| Formula | Space group | Theory | Theoretical band gap [eV] | measured |
|---|---|---|---|---|
| AlScBr6 | P312, trigonal | hybrid DFT (HSE06) | 4.08 | - |
| Rb2K2H4O | Fmm2, orthorhombic | hybrid DFT (HSE06) | 4.28 | - |
| AcBr3 | P63/m | hybrid DFT (HSE06) | 5.17 | - |
| In2Se3 | R3m, rhombohedral | HSE06+D3 | 1.45 | band gap 1.25 eV (alpha (3R), rhombohedral layered, 300 K, scanning tunnelling spectroscopy) |
| LiAuS | Cmme | hybrid DFT (HSE06) | 2.25 | - |
| Al2ZnAs4 | P21, monoclinic | DD-r2SCANH with spin-orbit coupling | 1.85 | - |
| TlSbS2 | R-3m, rhombohedral | hybrid DFT (HSE06) | 0.35 | TlSbS2 (P-1): band gap 1.56 eV (300 K, indirect, reflectivity) |
| NbNaO3 | R3c, rhombohedral | G0W0 with spin-orbit coupling | 4.59 | NbNaO3 (Pbcm): band gap 3.4 eV (photoconductivity) |
| half-Heusler BiPtSc | - | DFT (r2SCAN) | 0.00 | - |
| LiMg4Sb3 | R-3m | r2SCAN+rVV10 | 0.78 | - |
| TiNa2O3 | Fddd, orthorhombic | hybrid DFT (HSE06) | 4.73 | - |
| SO2Cl2 | Fdd2, orthorhombic | hybrid DFT (HSE06) | 5.52 | - |
| LiH2PO4 | Cc, monoclinic | hybrid DFT (HSE06) | 7.53 | - |
| HfLiCsSe3 | Cmcm, orthorhombic | r2SCAN+rVV10 | 1.43 | - |
| TaO5As | Pnma, orthorhombic | evGW0 | 6.58 | - |
| CaTlF3 | R-3, rhombohedral | hybrid DFT (HSE06) | 5.28 | - |
| CdLaKO3 | R3m, rhombohedral | hybrid DFT (HSE06) | 3.01 | - |
| BiSbO3 | Cc, monoclinic | G0W0 with spin-orbit coupling | 3.65 | - |
| Ti4CaBa3O12 | Cm, monoclinic | DFT (r2SCAN) | 2.39 | - |
| Cs2AgLaCl6 | Fm-3m | hybrid DFT (HSE06) | 5.19 | - |
| LaNi2Bi2 | P4/nmm | DFT (r2SCAN) | 0.00 | - |
| anti-Ruddlesden–Popper Ba4As2O | I4/mmm | G0W0 with spin-orbit coupling | 1.55 | - |
| SiOHF3 | P-1, triclinic | r2SCAN+rVV10 | 7.82 | - |
| YNiTe4 | P4/nmm | r2SCAN+rVV10 | 0.00 | - |
| AlZnSbSe | Cc, monoclinic | hybrid DFT (HSE06) | 1.93 | - |
| Li2PtN2 | P-3m1 | hybrid DFT (HSE06) | 2.41 | - |
| PtGeO4 | Fdd2, orthorhombic | DFT (r2SCAN) | 1.40 | - |
| Al4Bi2O9 | Pbam, orthorhombic | hybrid DFT (HSE06) | 4.09 | - |
| B2S3 | Cm, monoclinic | hybrid DFT (HSE06) | 3.45 | B2S3 (phase not stated): band gap 3.7 eV |
| NH4Cl3 | R3m, rhombohedral | evGW0 | 5.65 | - |
| Ag3AsI6 | P-3, trigonal | r2SCAN+rVV10 | 1.69 | - |
| K2NaAlAs2 | Ibam | DD-r2SCANH with spin-orbit coupling | 2.51 | - |